compound & symmetry & case & theory & remark & result & expt. \\
\hline
GaAl2Sb3 (010) & No. 44 & slab thickness = 19.6 Å & DFT-r2SCAN & - & ionization energy 4.92 eV & - \\
TiSnS3Se & No. 6 & 2D form, 1-layer-thick film & SevenNet-l3i5 (machine-learned potential) & doubtful: it includes the strain energy of another functional's geometry & formation energy -0.79 eV per atom & - \\
ordered GeS0.5Se0.5 & No. 26 & 2D form, layer count 3 & DFT (LDA) & doubtful & ionization energy 4.88 eV & GeS0.5Se0.5 (alloy, Pnma): ionisation energy = 5.6 eV (XPS) \\
Ti3SnS8 & No. 164 & 2D form, layer count 2 & DFT (LDA) & doubtful & density of states within about 0.2 eV of the Fermi level 0.099 states/eV per atom & - \\
ScLaBiAlO6 & R3 & - & HSEsol & doubtful: it includes the strain energy of another functional's geometry & energy of mixing from ScBi2AlO6 and ScLa2AlO6 in the R3 structure 10.72 meV/atom & - \\
vanadium (110) & No. 229 & slab thickness = 8.4 Å & DFT-r2SCAN & - & work function 4.90 eV & V (Im-3m): work function = 4.3 eV (bulk) \\
rock-salt scandium bismuthide & No. 225 & - & MS2 & - & density of states within about 0.2 eV of the Fermi level 0.177 states/eV per atom; mean Fermi velocity 6.908 10⁵ m/s & - \\
B3 aluminum phosphide (110) & - & slab thickness = 5.8 Å & DFT-HSE06 & - & calculated smallest direct gap 1.235 eV & bulk AlP (F-43m): smallest direct gap = 3.6 eV (298 K) \\